r2SCAN+rVV10 predicts that BiOI (space group R-3m) (no spin) has a volume of 25.4 Å³ per atom. When BiOI (P4/nmm) is measured, the volume is 24.16 Å³/atom (diffraction).

r2SCAN+rVV10 gives Be4GaAsTe4 (space group Imm2) an E_form of -0.44 eV atom⁻¹.

r2SCAN meta-GGA predicts that interstitial H in ThNi2Si2 (space group I4/mmm) has a binding energy E_b of one inserted H atom of -0.23 eV, a relaxation volume Ω_rel of an interstitial hydrogen atom of 2.1 Å^3 and a ΔM_tot of the cell on adding one H atom of 0.00 μ_B.

r2SCAN+rVV10 predicts that a (0001) slab of GaAlSeS2 (space group P-3m1, trigonal) has an IE (semilocal DFT) of 7.43 eV and an electron affinity E_ea calculated with a semilocal XC functional of 5.57 eV.

r2SCAN meta-GGA predicts that ErRhGa (space group Pnma, orthorhombic) has a calculated density of 10.27 g/cc, a signed distance to the hull of all other phases (positive above) of -52 meV per atom and a DOS at E_F of 0.52 per eV per atom.

r2SCAN meta-GGA predicts that TlPbLaF6 (space group Cmcm) has a net magnetic moment μ of 0.00 μ_B/atom.

DD-r2SCANH gives farringtonite (Mg3(PO4)2) a DD-r²SCANH E_g(min. direct) − E_g(fundamental) of 0.03 eV.

r2SCAN gives Be-doped (10^16.87 cm⁻³) GaAs alloyed with 40% GaP and grown at 770 °C with an anion share of 0.5 a log₁₀ of the free-hole density n_h in cm⁻³ of 16.85, a solid solubility as log10(atoms/cm³) of 20.35 and a supersaturation of the dopant of -1.26 eV.